First-principles data

Experimentally, RhGa3 (Cmc21) has a volume of 15.56 Å³/atom (diffraction). vdW-DF-cx predicts that RhGa3 in P42/mnm has an average volume per atom of 17.3 Å³/atom.